Calculated properties

* Y5Ge3 in P63/mcm, Sn substituting for Ge, 1 in 12: DFT (LDA) DOS near E$_{F}$ (about ±0.4 eV) 0.658 states/eV per atom
* La$_{2}$Sc$_{2}$In$_{2}$O in #139, $\mathrm{V_{In}}^{0}$, 35-atom cell: DFT (LDA) DOS near E$_{F}$ (about ±0.4 eV) 0.810 states/eV per atom
* Y$_{3}$Zn$_{9}$Al$_{2}$ in #12: r2SCAN+SOC DOS near E$_{F}$ (about ±0.4 eV) 0.419 states/eV per atom
* Rh$_{6}$In$_{3}$B$_{2}$Sn$_{2}$ in #189, $\mathrm{Sn_{In}}^{0}$, 26-atom cell: DFT-HSE06 DOS near E$_{F}$ (about ±0.4 eV) 0.250 states/eV per atom
* La$_{2}$BiO$_{2}$ in #139, $\mathrm{Nb_{La}}$, 25% Nb: DFT-r2SCAN DOS near E$_{F}$ (about ±0.4 eV) 0.400 states/eV per atom
* YCu$_{4}$Zn$_{2}$ in #139: DFT-HSE06 DOS near E$_{F}$ (about ±0.4 eV) 0.354 states/eV per atom
* Hf$_{3}$TaRu$_{4}$ in #123, $\mathrm{V_{Ta}}^{0}$, 32-atom cell: LDA (VWN) DOS near E$_{F}$ (about ±0.4 eV) 0.285 states/eV per atom
* AgPdAl3 in P3m1: HSE03+SOC DOS near E$_{F}$ (about ±0.4 eV) 0.175 states/eV per atom
* Hf$_{2}$Mn$_{3}$Fe in #166, $\mathrm{Ni_{Mn}}$, 1 in 12: DFT-PBEsol DOS near E$_{F}$ (about ±0.4 eV) 1.155 states/eV per atom, spin polarization near the Fermi level 7.63 %, total magnetization of the cell 12.21 μB, maximum local spin moment 1.457 μB
* Ba$_{3}$Ga$_{4}$Si$_{2}$ in #12, $\mathrm{V_{Ga}}^{0}$ (next to 1 Ga and 2 Si), 27-atom cell: r2SCAN+SOC DOS near E$_{F}$ (about ±0.4 eV) 0.468 states/eV per atom
* MAX-phase Ti$_{2}$GaC, $\mathrm{Bi_{Ti}}$, 1 in 16: DFT-HSE06 DOS near E$_{F}$ (about ±0.4 eV) 0.279 states/eV per atom
* Ru$_{3}$Co$_{3}$Ge$_{2}$Si$_{4}$ in #38, $\mathrm{V_{Ru}}^{0}$ (next to 2 Co, 4 Ge, 4 Ru and 4 Si), 36-atom cell: DFT-PBEsol DOS near E$_{F}$ (about ±0.4 eV) 0.535 states/eV per atom, spin polarization near the Fermi level 2.65 %, total magnetization of the cell 4.637 μB, maximum local spin moment 0.649 μB
* Hf4ZrSe6Te4 in P3m1, neutral Te vacancy (site 3 of 4), 45-atom cell: HSE06+D3(BJ) DOS near E$_{F}$ (about ±0.4 eV) 0.212 states/eV per atom
* NbMoSn2S8 in Pmm2, neutral S vacancy (next to 1 Nb and 2 Sn), 24-atom cell: LAK DOS near E$_{F}$ (about ±0.4 eV) 0.239 states/eV per atom
* TaMoSi$_{2}$C$_{4}$ in #156, $\mathrm{Sc_{Mo}}$, 1 in 4: HSEsol DOS near E$_{F}$ (about ±0.4 eV) 0.236 states/eV per atom
* FeAl (iron monoaluminide) in #221: DFT-PBEsol DOS near E$_{F}$ (about ±0.4 eV) 1.166 states/eV per atom, spin polarization near the Fermi level -60.45 %, maximum local spin moment 0.722 μB; vs experiment: ordered moment = 0 μB (for Fe)
* Sc$_{4}$PtPd$_{2}$Zn in #166, $\mathrm{Ta_{Sc}}$ (14-fold site), 1 in 16: DFT-PBEsol DOS near E$_{F}$ (about ±0.4 eV) 0.771 states/eV per atom
* In$_{2}$AlSb$_{3}$ in #59: DFT-PBEsol DOS near E$_{F}$ (about ±0.4 eV) 0.365 states/eV per atom
* Zr$_{6}$FeBi$_{2}$ in #157, $\mathrm{Zr_{Bi}}^{0}$, 27-atom cell: HISS DOS near E$_{F}$ (about ±0.4 eV) 0.636 states/eV per atom
* Ni$_{4}$AlGe in #26, $\mathrm{Tl_{Al}}$, 1 in 4: OFR2 DOS near E$_{F}$ (about ±0.4 eV) 0.562 states/eV per atom
* YCuBC in #129: DFT (LDA) DOS near E$_{F}$ (about ±0.4 eV) 0.277 states/eV per atom
* HfZrGe$_{2}$As$_{2}$ in #99, $\mathrm{Hf_{Zr}}^{0}$, 24-atom cell: DFT-HSE06 DOS near E$_{F}$ (about ±0.4 eV) 0.264 states/eV per atom
* Lu$_{4}$B$_{3}$C$_{4}$ in #10, $\mathrm{V_{Lu}}^{0}$ (11-fold site), 44-atom cell: DFT-r2SCAN DOS near E$_{F}$ (about ±0.4 eV) 0.200 states/eV per atom
* In3NAsSb in Imm2, Al substituting for In (site 1 of 3), 1 in 15: AM05 DOS near E$_{F}$ (about ±0.4 eV) 0.211 states/eV per atom